DFT results

[AM05] copper (Cu): density of states N(E) averaged over approximately EF ± 0.4 eV = 0.319 states/eV per atom
[MACE-MPA-0 (machine-learned potential)] Zr3HfN4 in I4/mmm: C44 = 100.4 GPa, Hill-averaged Poisson ratio = 0.289, polycrystalline longitudinal sound velocity = 6.992 km s⁻¹, transverse elastic wave velocity in the polycrystal = 3.807 km s⁻¹, Debye temperature from elastic constants = 550.8 K
[PBEsol] ZrSiC2 in P3m1: reciprocal of the direction-averaged inverse hole effective mass = 0.350 m₀, isotropic shear modulus μ (Hill approximation) = 51.97 GPa, isotropic Young's modulus in the Voigt–Reuss–Hill (VRH) scheme = 141.1 GPa, C11 = 270.4 GPa, C12 = 95.68 GPa
[PBE+rVV10L] wurtzite BP in P63mc, +1.6% biaxial strain in the (11-20) plane: atomic volume = 12.0 Å³ per atom [experiment: unstrained BP (F-43m): volume = 11.77 Å³/atom (diffraction)]
[PBEsol] zinc-blende beryllium monosulfide in F-43m: Hill-averaged Poisson ratio = 0.223, polycrystalline longitudinal sound velocity = 8.776 km s⁻¹, transverse elastic wave velocity in the polycrystal = 5.242 km s⁻¹, Debye temperature from elastic constants = 713.9 K
[PET-OMAD-S (machine-learned potential)] Y4PS3 in Pm-3m: incompressibility = 91 GPa
[HSE06@PBE] dolomite MgCaC2O6, under biaxial strain of -1% in the (0001) plane: computed smallest direct gap = 7.707 eV
[HSE06] CuAu-ordered AlGaAs2, under biaxial strain of +2.4% in the (110) plane: computed bandgap energy = 1.57 eV
[PBEsol] BeCdZnTe3 in P3m1: atomic volume = 27.9 Å³ per atom
[LDA] gamma-titanium monoaluminide in P4/mmm, under biaxial strain of +3% in the (001) plane: (ρλ)_ab = 8.015 10⁻¹⁶ Ω m², ρ0 × λ (∥ c) = 11.14 10⁻¹⁶ Ω m²
[PBE] NaO3Br in R3m: reciprocal of the direction-averaged inverse hole effective mass = 1.021 m₀
[r²SCAN] β-Sn in I41/amd: atomic volume = 27.6 Å³ per atom [experiment: volume = 27.05 Å³/atom (diffraction)]